CsFeF6 (R-3) by HSE06 => computed Eg^dir 4.26 eV, ρ_calc 3.43 g/cm3, formation energy ΔEcp relative to the most competing phases -36 meV atom⁻¹
ordered Sn0.25Ge0.5Si0.25 (I-42d) by HSE06 => computed Eg^dir 1.05 eV
SrFeP2O7 (P21/c) by r2SCAN+U => computed Eg^dir 3.48 eV
sulphur dioxide (Aea2) by HSE06+D3 => computed Eg^dir 5.04 eV, ρ_calc 1.96 g/cm3 [measured: SO2 (phase not stated): density = 1.928 g/cm³ (82 K)]
(SF3)(BF4) (P-3) by HSE06+D3 => computed Eg^dir 7.41 eV, ρ_calc 2.19 g/cm3, formation energy ΔEcp relative to the most competing phases 28 meV atom⁻¹
lanthanum gallium nitride La3GaN4 (Pmc21) by r2SCAN => computed Eg^dir 1.69 eV, computed SOC-corrected band gap 1.68 eV
chalcopyrite Sb2SiZn by HSE06+D3 => computed Eg^dir 1.40 eV, ρ_calc 5.32 g/cm3
iron tungsten oxide Fe2W3O8 (Cc) by r2SCAN+U => computed Eg^dir 2.13 eV, computed SOC-corrected band gap 2.08 eV
suredaite (PbS3Sn) by HSE06 => computed Eg^dir 1.64 eV, computed SOC-corrected band gap 1.56 eV [measured: band gap = 1.05 eV (orthorhombic)]
2H-MoTe2 (P63/mmc) by r2SCAN => computed Eg^dir 1.06 eV [measured: smallest direct gap = 1.06 eV (roughly, as the A exciton's energy, at an unstated temperature, by spectroscopic ellipsometry, on exfoliated multilayer flakes)]
AuIn3Li2Pt2Zr3 (I-4m2) by HSEsol => computed Eg^dir 1.16 eV, computed SOC-corrected band gap 1.07 eV, ρ_calc 10.15 g/cm3, formation energy ΔEcp relative to the most competing phases 11 meV atom⁻¹
CdGe3Li2P4S4Zn2 (P-4) by HSE06 => computed Eg^dir 2.20 eV, ρ_calc 3.64 g/cm3, formation energy ΔEcp relative to the most competing phases 46 meV atom⁻¹